Crystal	Symmetry	Case	experiment	Theory	Remark	Formation energy [eV per atom]
SiGe	Pmna	-	-	DFT-LDA	doubtful: it includes the strain energy of another functional's geometry	0.03
Ag12In2GaSn	I4/mmm	-	-	MACE-MPA-0 (machine-learned potential)	-	-0.03
beta-Ga2O3	-	-	formation enthalpy = -2.239 eV/atom (298 K)	GGA-PBEsol	-	-1.93
In4AlSbAs4	P1	-	-	PET-OMat-S (machine-learned potential)	-	-0.24
karrooite (MgTi2O5)	-	-	formation enthalpy = -2509 kJ/mol (298 K, NIST-JANAF thermochemical tables)	RPBE	doubtful: it includes the strain energy of another functional's geometry	-2.92
MnFe2Co	Imm2	-	-	GGA-PBE	-	0.05
Al5InP4As2	Cm	-	-	GGA-PBE	-	-0.53
Si4Ge3C	P3m1	-	-	r²SCAN	-	0.28
Pb4HfZrSn2O12	Amm2	-	-	GGA-PBEsol	-	-2.05
α-cristobalite SiO2	-	-	formation enthalpy = -909 kJ/mol, or -3.14 eV/atom (α-cristobalite, 298 K)	PBE+D3	-	-2.73
Al5Ga3B2As10	R3m	-	-	GGA-PBE	-	-0.10
MoSSe	P-3m1	2D form, 1 layer	-	PBE+D3(BJ)	-	-0.74
In2AlP3	Imm2	-	-	PET-OMAD-S (machine-learned potential)	-	-0.32
α-TiNI	Pmmn	-	-	PBE+D3(BJ)	-	-1.35
GaAl2N3	Cm	-	-	GGA-PBE	-	-1.06
ScIn2GaO6	R3	-	-	SevenNet-0 (machine-learned potential)	-	-2.12